PbCaO2 [P-6m2]; GW (G0W0 from PBE); calculated E_g (direct) 2.235 eV
low cristobalite (silica); DFT-PBEsol; volume 14.8 A^3/atom [expt.: volume = 14.11 Å³/atom (10 K, diffraction)]
hexagonal boron nitride, +2.4% (0001) biaxial strain; rev-vdW-DF2 (remark: doubtful); hole conductivity effective mass (directional harmonic mean) 0.969 mₑ
ZrSbS2 [Pmm2]; DFT-r2SCAN; density of states within about 0.2 eV of the Fermi energy 0.518 states/eV per atom; mean Fermi speed 3.960 10⁵ m/s
PbZrN2 [P3m1], at 6 GPa; HSEsol; calculated E_g (direct) 1.157 eV
WSe3 [P-421m], -1.6% biaxial strain in the (001) plane; DFT-HSE06 (remark: doubtful: the step to a band edge, which was taken from another method's bands, may not hold here); calculated E_g (direct) 0.942 eV
gallium antimonide, +3% (001) biaxial strain; MACE-MPA-0 (machine-learned potential); energy relative to the unstrained structure 10.32 meV atom⁻¹; average of the two in-plane principal stresses (tension taken as positive) 1.824 GPa
Pb6S5Se [P-3m1]; DFT-PBE (remark: doubtful); hole conductivity effective mass (directional harmonic mean) 0.145 mₑ
silver indium telluride [P4/mmm]; DFT-PBEsol; polycrystalline longitudinal sound velocity 3.555 km/s; speed of sound (shear waves, polycrystal) 1.847 km/s; Debye temperature from elastic constants 207.3 K [expt.: AgInTe2 (I-42d): Debye temperature = 155.9 K (extrapolated to 0 K); AgInTe2 (diamond-like, I-42d): longitudinal speed of sound = 3.159 km/s (ceramic, ultrasonic resonance interference), transverse speed of sound = 1.516 km/s (ceramic, ultrasonic resonance interference)]
Al2PSb [P-4m2], +2.4% uniaxial strain along [100]; DFT-HSE06; calculated E_g (direct) 1.090 eV
L11 AgPt; DFT-PBE; density of states within about 0.2 eV of the Fermi energy 0.397 states/eV per atom; mean Fermi speed 8.467 10⁵ m/s
ilmenite-type SnMnO3 [R-3], at 2.5 GPa; DFT-PBEsol; volume 11.7 A^3/atom [expt.: SnMnO3 (R-3) at ambient pressure: volume = 12.02 Å³/atom (diffraction)]
lead(II) sulfide [P6_3/mmc]; DFT-PBEsol; Debye temperature from elastic constants 210.1 K [expt.: PbS (Fm-3m): Debye temperature = 229 K (from elastic constants)]
Sc5Lu3Se [P-62m], using the Lu3Sc5Te cell parameters; DFT-PBE; density of states within about 0.2 eV of the Fermi energy 1.292 states/eV per atom
Sn3Se4S2, two-dimensional structure; DFT-PBEsol; valence band maximum below the vacuum level 6.19 eV
cubic bismuth dioxide; r²SCAN+rVV10; volume 13.4 A^3/atom [expt.: BiO2 (P21/m): volume = 23.80 Å³/atom (298 K, diffraction)]
ordered AlSe0.75S0.25 [P3m1]; r²SCAN+D3(BJ); electron effective mass 0.50 mₑ
cupric oxide [P4_2/mmc], +0.5% (001) biaxial strain; PET-OMat-S (machine-learned potential); volume 11.1 A^3/atom [expt.: unstrained CuO (C2/c): volume = 10.13 Å³/atom (diffraction)]
MoHfN2 [P-6m2], -2% (0001) biaxial strain; DFT-PBEsol; unit cell dimension a 2.916 Å; c 5.625 Å; D_calc 12.13 g/cc; average nearest-neighbor distance 2.163 Å; shortest center-to-vertex distance in the Mo coordination polyhedron 2.131 Å; longest Mo bond length in the first coordination shell 2.131 Å
SnPbO2 [P4mm]; rev-vdW-DF2; unit cell dimension a 3.921 Å; c 4.937 Å; D_calc 7.831 g/cc; average nearest-neighbor distance 2.259 Å; shortest center-to-vertex distance in the Sn coordination polyhedron 2.225 Å; longest Sn bond length in the first coordination shell 2.225 Å
GaTe, sheet, on the lattice of GaSe; revTPSS; calculated E_g (direct) 2.435 eV
ordered Si0.5Ge0.5 [Cm]; GFN1-xTB (tight binding); volume 23.1 A^3/atom
MnSbO3 [C2/m]; DFT-r2SCAN; largest single-site spin moment (m_max) 3.900 μB
β-bismuth monoiodide; PBE+D3(BJ); volume 39.4 A^3/atom [expt.: volume = 39.78 Å³/atom (diffraction)]
ordered TiSi0.5Ge0.5 [Pmmm], under 10 GPa pressure; DFT-PBE; longest Si bond length in the first coordination shell 2.835 Å; relative volume change -7.083 %
Ru3AgSi2 [P6/mmm]; SCAN (remark: doubtful); density of states within about 0.2 eV of the Fermi energy 0.678 states/eV per atom
In2PAs [P3m1]; SevenNet-l3i5 (machine-learned potential); volume 28.0 A^3/atom
Cu2GaAlO4 [P-3m1]; HSE06+D3(BJ)-ATM; calculated energy gap 2.84 eV [expt.: CuAl0.5Ga0.5O2 (alloy, R-3m): band gap = 2.84 eV (optical absorption)]
Al3GaEu [I-4m2], +1% (001) biaxial strain; DFT-PBEsol; volume 20.5 A^3/atom
Al3Ga3In2N8 [Pm], +1.12% shear, axes [001] and [010]; DFT-PBE (remark: doubtful: the differences between the cells may be largely numerical noise or rounding); electron effective mass 0.17 mₑ
Ni2WSb [Fm-3m]; AM05; net magnetic moment μ 0.00 μB/atom
iron(II) selenide, two-dimensional structure; DFT-r2SCAN (remark: doubtful); formation energy 0.00 eV per atom